Simulation summary

AgCd2AlS4 (I-42m), (100) surface, 14.3 Å film by vdW-DF2 -> EA 5.5 eV
CdSnCl6(10-10) slab (R-3, #148), 9.0 Å film by DFT (LDA) -> EA 6.3 eV
ordered Ge0.2Si0.8(101) slab (I4_1/amd, #141), 11.5 Å film, hydrogen-capped by DFT-r2SCAN -> EA 3.6 eV
HgGa4As4S(11-20) slab (R3m, #160), 6.0 Å film by HSEsol -> EA 4.5 eV
Cs2Sb(110) slab (Pnma, #62), 8.8 Å film by N12 -> EA 1.1 eV
VSn2S5Se (Cm, #8), free-standing 2D crystal, 2 layers by HSE06+D3(BJ) (remark: doubtful) -> EA 6.1 eV
MoTe2 (P6_3mc, #186), free-standing 2D crystal, 1 layer by r2SCAN+rVV10 -> EA 3.9 eV [observed: MoTe2 (P63/mmc): electron affinity = 4.14 eV (film, 5.6 nm, UPS valence edge combined with the Tauc gap)]
RaGa2Br6, neutral radium vacancy (V_Ra) in a sheet, 36-atom cell by DFT-HSE06 -> EA 6.3 eV
KOsF6 (R-3), (11-20) surface, 3.8 Å film by optPBE-vdW -> EA 6.0 eV
ordered Mg0.25Cd0.25Hg0.5Te(11-20) slab (R3m, #160), 11.5 Å film by WC -> EA 3.9 eV
ScSbSe2Te (Cm), sheet, 2 layers by HISS+SOC (remark: doubtful) -> EA 3.5 eV
FrTlCl3, film, in (110) orientation,, about 8 Å thick, with I for the outermost Cl by DFT-PBEsol -> EA 4.9 eV
BiGaSnTe (R3m), sheet, 1 layer by HSE06+D3(BJ) (remark: doubtful) -> EA 3.7 eV
Pb2AuI7(100) slab (P-1, #2), 8.6 Å film by PBEsol+D3(BJ) -> EA 4.8 eV
SnTe (Pnma, #62), free-standing 2D crystal, 1 layer by DFT-r2SCAN -> EA 3.2 eV [observed: SnTe (cubic, Fm-3m): electron affinity = 4.5 eV (298 K)]
Ca3Ag2F8(100) slab (P2/m, #10), 6.7 Å film by DFT-r2SCAN -> EA 3.4 eV